- VPtSSe$_{3}$ [P3m1]: rVV10 mean atomic volume 21 Å3/atom
- C$_{18}$H$_{10}$Cl$_{2}$O$_{2}$S$_{2}$ [P$\bar{1}$], 1 GPa: r2SCAN+D4 mean atomic volume 10 Å3/atom [experiment: C18H10Cl2O2S2 (P-1) at ambient pressure: volume 11.20 Å³/atom (130 K, diffraction)]
- NiWSb$_{2}$ [P6$_{3}$/mmc]: mBEEF density of states within about 0.2 eV of the Fermi energy 0.395 states/eV per atom
- Hf$_{2}$ZrWNi$_{2}$Si$_{6}$ [Cm]: DFT-r2SCAN mean atomic volume 15 Å3/atom
- IrNi3Cu3Al [R3m]: PET-OMat-S (machine-learned potential) mean atomic volume 12 Å3/atom
- BaNiPb$_{2}$ [Cmcm], uniaxial [100] strain of +1%: DFT-HSE06 mean atomic volume 28 Å3/atom
- CoPdSi [P4/nmm]: DFT (LDA) (remark: doubtful: it includes the strain energy of another functional's geometry) ΔH$_{f}$ -0.6 eV atom⁻¹
- Bi$_{12}$HfO$_{20}$ [I23], (001) in-plane biaxial strain of +2.4%: DFT-r2SCAN density 8.906 g/cm3, average distance from each atom to its closest neighbor 2.079 Å, shortest bond length from Bi to its first coordination sphere 2.067 Å, distance from bismuth to the furthest atom in its first coordination sphere 2.264 Å, strain component in the direction normal to (001) -0.941 %
- V$_{2}$MoO$_{8}$ [C2/m], 8 GPa: PET-OMAD-S (machine-learned potential) mean atomic volume 12 Å3/atom [experiment: V2MoO8 (Cmm2) at ambient pressure: volume 13.18 Å³/atom (diffraction)]
- Ba$_{2}$LaTaO$_{6}$ [R$\bar{3}$], uniaxial [1$\bar{1}$00] strain of +0.75%: AM05 (remark: doubtful) harmonic mean of the directional hole effective masses 1.666 m_e
- C$_{4}$H$_{6}$N$_{4}$O$_{3}$S$_{2}$ [P$\bar{1}$]: N12 calculated band gap 3.4 eV
- ordered Bi$_{2}$S$_{0.5}$Se$_{0.5}$Te$_{2}$ [R3m], uniaxial [11$\bar{2}$0] strain of -1%: r2SCAN+rVV10 strain energy 0.602 meV atom⁻¹, longitudinal stress in uniaxial tension (+) or compression (−) -0.588 GPa
- BiSeI [P2$_{1}$/m]: HSE06+D3 absorption edge at α = 10 μm⁻¹ 2.830 eV, reflectance at 589 nm 27.74 %, index of refraction at 589 nm 3.226, extinction coefficient k at 589 nm 0.001, index of refraction at 193 nm 0.723, extinction coefficient k at 193 nm 1.867
- Ac$_{2}$HfN$_{2}$S$_{2}$ [I4/mmm], uniaxial [001] strain of -1.5%: MN15-L harmonic mean of the directional hole effective masses 0.391 m_e
- LiCd$_{2}$GaS$_{4}$ [I$\bar{4}$], (001) plane strained biaxially by +4.5%, remaining dimensions unchanged: PBEsol+D3(BJ) harmonic mean of the directional hole effective masses 0.524 m_e
- KTaO3 [Pm-3m]: DFT-HSE06 calculated band gap 3.5 eV [experiment: band gap 3.5 eV (perovskite, approximate)]
- Fe3CoMn2 [C2/m], +0.8% biaxial strain in the (001) plane: DFT-r2SCAN total magnetic moment per atom 2.6 μ_B/atom
- LaBi [Pm-3m]: DFT-HSE06 (remark: doubtful: it includes the strain energy of another functional's geometry) ΔH$_{f}$ -1.0 eV atom⁻¹ [experiment: LaBi (NaCl type, Fm-3m): formation enthalpy -53 kcal/mol]
- C$_{22}$H$_{24}$S$_{2}$ [P$\bar{1}$]: optB88-vdW (remark: doubtful) harmonic mean of the directional hole effective masses 4.572 m_e
- TaNbCo3Cu [R3m]: PBEsol+DMFT largest lasting magnetic moment of any d shell in the paramagnetic regime 0.259 μB, highest instantaneous on-site magnetic moment of the d electrons 1.759 μB, effective mass enhancement 1.367
- Cs$_{5}$AuO$_{2}$Te [P4/mmm], +1.5% axial strain along [001] at fixed cross-section: DFT-HSE06 reflectance at 589 nm 10.53 %, index of refraction at 589 nm 1.960, extinction coefficient k at 589 nm 0.000, index of refraction at 193 nm 1.523, extinction coefficient k at 193 nm 0.566
- AuNiF$_{6}$ [P$\bar{3}$]: DFT-HSE06 calculated band gap 0.0 eV
- V6GeSn [Pm-3], at 6 GPa: AM05 mean atomic volume 13 Å3/atom
- TiTaRe$_{4}$ [F$\bar{4}$3m]: SOGGA density of states within about 0.2 eV of the Fermi energy 1.243 states/eV per atom